Simulation summary

Compound & Space group & Functional & V/N [Å³/atom] & expt. \\
\hline
monoclinic Sc$_{6}$Se$_{5}$ & C2/m & DFT (r2SCAN) & 21 & - \\
schreibersite (Fe$_{3}$P) & - & DFT (r2SCAN) & 11 & - \\
Os5Pt & Cmmm & DFT (r2SCAN) & 14 & - \\
orthorhombic Sr$_{2}$LaTa$_{3}$O$_{11}$ & Immm & DFT (r2SCAN) & 14 & volume = 13.71 Å³/atom (diffraction) \\